DFT results

We ran DFT (PBEsol) on rhombohedral In2O3 (+2% biaxial strain in the (11-20) plane) and found that its volume is 13 Å³/atom. As measured, unstrained In2O3 (R-3c) has a volume of 12.61 Å³/atom (diffraction).
When inverse perovskite LiBaF3 is calculated with SevenNet-0 (machine-learned potential), the volume is 13 Å³/atom.
When ZrTiPt2Si4 in Pm (-1.5% biaxial strain in the (010) plane) is calculated with DFT (PBE), the volume is 15 Å³/atom.
When HfTi2V2N5 in R3m is calculated with SevenNet-l3i5 (machine-learned potential), the volume is 10 Å³/atom.
When CuAlTe2 in P3m1 (-2% biaxial strain in the (0001) plane) is calculated with AM05, the volume is 26 Å³/atom.
When MgZnTi2O6 in R3 is calculated with PET-OMat-S (machine-learned potential), the volume is 11 Å³/atom.
When Au7Ag in Pmmm (+0.75% uniaxial strain along [001]) is calculated with DFT (PBE), the volume is 18 Å³/atom.
When Sn2SSe3 in P-3m1 (P-3m1 order with 25% unlike pairs) is calculated with DFT (LDA), the volume is 24 Å³/atom.
When ordered ZnS0.625Se0.375 in P3m1 (+1% uniaxial strain along [1-100]) is calculated with DFT (PBEsol), the volume is 20 Å³/atom.
When SiC in Pmm2 (-1.2% biaxial strain in the (010) plane) is calculated with SevenNet-0 (machine-learned potential), the volume is 11 Å³/atom. As measured, unstrained SiC (R3m) has a volume of 10.35 Å³/atom (diffraction).
We ran DFT (PBE) on ordered In0.5Al1.5O3 in Cm and found that its volume is 11 Å³/atom.
When HfNF in F-43m is calculated with DFT (PBE), the volume is 12 Å³/atom.
We ran MACE-MPA-0 (machine-learned potential) on AgIn in P3m1 and found that its volume is 22 Å³/atom.
When tetragonal rutile SnO2 (-1% uniaxial strain along [001]) is calculated with DFT (LDA), the volume is 12 Å³/atom. Experimentally, unstrained SnO2 (P42/mnm) has a volume of 11.91 Å³/atom (diffraction).
When alpha-GeTe in R3m (-0.8% biaxial strain in the (10-10) plane) is calculated with PET-OMAD-S (machine-learned potential), the volume is 26 Å³/atom. Experimentally, unstrained GeTe (Fm-3m) has a volume of 27.27 Å³/atom (diffraction).
When ordered InP0.5As0.5 in R3m (-1.2% biaxial strain in the (0001) plane) is calculated with PET-OMAD-S (machine-learned potential), the volume is 26 Å³/atom.